We ran optB86b-vdW on orthorhombic HCN (Imm2, no. 44) and found that its formation energy is 0.31 eV atom⁻¹. When rhombohedral Y2PaC2H3 (R-3m, no. 166) is calculated with PBEsol, fully quasi-harmonic, the fully quasi-harmonic average linear thermal expansivity at 300 K using the PBEsol functional is 9.7 10⁻⁶/K. We ran r²SCAN on orthorhombic TaPtSi (Pnma, no. 62) and found that its formation energy is -0.75 eV atom⁻¹. We ran a constant relaxation time in r2SCAN with spin-orbit coupling on rhombohedral Sb4Te2Se (R-3m, no. 166) (temperature: 300) and found that its undoped Seebeck coefficient at 300 K is 108 μV/K. When double perovskite Ba2MgMoO6 (gap: HSE06) is calculated with the Bethe-Salpeter equation (on r2SCAN's bands), the lowest singlet exciton binding energy from the Bethe–Salpeter equation is 0.999 eV, the energy of the first bright exciton relative to the lowest singlet exciton is 602 meV, the splitting between the lowest singlet and the first non-dark singlet is 602 meV, the total oscillator strength f_tot of the first bright exciton is 1.23 per nm³, the oscillator strength of the first bright exciton along its strongest polarization direction is 1.2 per nm³ and the exciton singlet–triplet splitting is 366.5 meV. We ran r2SCAN+rVV10 on rhombohedral Cs4MgP2 (R-3m, no. 166) and found that its magnetic moment per atom is 0.00 Bohr magnetons per atom. We ran r²SCAN on tetragonal BaNi2Te2 (I4/mmm, no. 139) and found that its photon-energy span of the optically clear window above the lowest-lying plasmon mode is 0.00 eV, its hyperbolic window width ΔE is 0.07 eV, its C* value in CIELAB colour space is 6, its L* is 62, its CIELAB red–green component is 6 and its b* is 1. We ran anisotropic Eliashberg theory in PBEsol on cubic CaYMg2 (Fm-3m, no. 225) and found that its anisotropic Eliashberg Tc is 0.0 K. We ran r²SCAN on hexagonal KGaAs (P-6m2, no. 187) and found that its ρ_calc is 3.58 g/cc, its energy relative to competing phases is 233 meV/atom, its cohesion energy is 2.51 eV atom⁻¹ and its N(EF) is 0.76 per eV per atom. We ran r2SCAN+rVV10 on trigonal La2GeBr2 (P-3m1, no. 164) and found that its volume per atom is 33.3 Å3/atom. When Tl2HgGeSe4 (I-42m) is calculated with r2SCAN+rVV10, the calculated Eg (direct) is 0.96 eV. When orthorhombic MoBeGe (Cmcm, no. 63) is calculated with a learned potential, on a structure that the potential relaxed and DFT didn't, the volume of the MLFF-optimized structure without DFT optimization is 13.27 Å3/atom, the energy of formation ΔEf from a machine-learned interatomic potential at the geometry optimized with that potential rather than DFT is 0.109 eV atom⁻¹ and the ML-potential decomposition energy (negative if stable, structure relaxed by the potential and not by DFT) is 351 meV/atom. We ran PBEsol with the coupling to phonons on CsCl-type LuCd (Pm-3m) and found that its electronic heat capacity coefficient γel is 4.48 mJ/(mol K²). When rhombohedral NaGeP (R3m, no. 160) is calculated with r2SCAN, of the electrons alone, at long wavelengths, the birefringence magnitude is 0.667 and the refractive index (RI) is 2.983. When tetragonal CdZnSi2Sb4 (I-4, no. 82) is calculated with r2SCAN+rVV10, the magnetic moment per atom is 0.00 Bohr magnetons per atom. We ran HSE06+D3 on monoclinic Zn2H3(BF4) (Cm, no. 8) and found that its formation energy is -1.51 eV atom⁻¹. We ran r2SCAN+rVV10 on hexagonal InMoS2 (P-6m2, no. 187) and found that its volume per atom is 19.7 Å3/atom. We ran r²SCAN on NaGa2Al2 (I4/mmm) and found that its r2SCAN resistivity of a square wire of width 8 nm at 300 K is 21.7 μΩ·cm. When TiMoB (Cmcm) is calculated with r²SCAN, the magnetic moment per atom is 0.00 Bohr magnetons per atom. We ran r2SCAN+rVV10 on Cs4MgGe3Cl12 (R3m) and found that its formation energy is -1.77 eV atom⁻¹. We ran HSE06 on orthorhombic BiCuSCl2 (Cmcm, no. 63) and found that its calculated Eg (direct) is 1.70 eV, its ρ_calc is 5.56 g/cc and its energy relative to competing phases is 28 meV/atom. In experiments on BiCuSCl2 (Cmcm), the band gap is 1.44 eV (polycrystal, optical transmission). When orthorhombic BaSc2Te4 (Pnma, no. 62) is calculated with perturbation theory for the dielectric response (r2SCAN), the high-frequency dielectric constant ε∞ used in the polaron model is 9.42. When In4Se5 (Pm) is calculated with r²SCAN, the volume per atom is 31.8 Å3/atom. When NaLi4LuSi2O8 (Pbcm) is calculated with r2SCAN, quasi-harmonic to first order, the direction-averaged linear expansion coefficient αL(300 K) computed with the r2SCAN functional is 11.5 10⁻⁶/K, the linear thermal expansivity α averaged from 300 K to 1000 K using the r2SCAN meta-GGA is 13.8 10⁻⁶/K, the average Grüneisen parameter at 300 K (r2SCAN) is 1.25 and the r2SCAN thermal pressure coefficient at 300 K is 3.40 MPa/K.